{"formula": "Ca5As4P4", "sg": "C2/m, monoclinic", "case": "S replacing As (SAs), 1 in 8", "xc": "HSE06 hybrid DFT", "calculated maximum bandgap in the neighbourhood of the Fermi energy [eV]": 0.617, "calculated gap between the highest occupied and lowest unoccupied levels [eV]": 0.000}
{"formula": "W2Mo2S5Te3", "sg": "P3m1, trigonal", "xc": "HISS", "calculated maximum bandgap in the neighbourhood of the Fermi energy [eV]": 0.272, "calculated gap between the highest occupied and lowest unoccupied levels [eV]": 0.272}
{"formula": "CsAgAu2Se2", "sg": "C2/m, monoclinic", "xc": "r2SCAN meta-GGA", "calculated maximum bandgap in the neighbourhood of the Fermi energy [eV]": 1.857, "calculated gap between the highest occupied and lowest unoccupied levels [eV]": 1.857}
{"formula": "KLi3Ta4O12", "sg": "Im-3", "xc": "B3PW91", "calculated maximum bandgap in the neighbourhood of the Fermi energy [eV]": 4.764, "calculated gap between the highest occupied and lowest unoccupied levels [eV]": 4.764}
{"formula": "In3Ga3AlSb7", "sg": "Cm, monoclinic", "xc": "HSE06 hybrid DFT", "calculated maximum bandgap in the neighbourhood of the Fermi energy [eV]": 0.318, "calculated gap between the highest occupied and lowest unoccupied levels [eV]": 0.318}
{"formula": "K2AgVSe4", "sg": "Fddd, orthorhombic", "case": "Te replacing Se (Te_Se), 1 in 16", "xc": "optB88-vdW", "calculated maximum bandgap in the neighbourhood of the Fermi energy [eV]": 1.015, "calculated gap between the highest occupied and lowest unoccupied levels [eV]": 1.015}
{"formula": "InGaN2", "sg": "Pm, monoclinic", "case": "Sc replacing In (ScIn) (site 2 of 3), 1 in 6", "xc": "DD-RSH-CAM", "calculated maximum bandgap in the neighbourhood of the Fermi energy [eV]": 1.744, "calculated gap between the highest occupied and lowest unoccupied levels [eV]": 1.744, "experimental value": "In0.5Ga0.5N (alloy, wurtzite, P63mc): band gap = 1.75 eV (film, 295 K, optical absorption)"}
{"formula": "InGa7Se5S3", "sg": "P3m1, trigonal", "xc": "SCAN+rVV10", "calculated maximum bandgap in the neighbourhood of the Fermi energy [eV]": 1.308, "calculated gap between the highest occupied and lowest unoccupied levels [eV]": 1.308}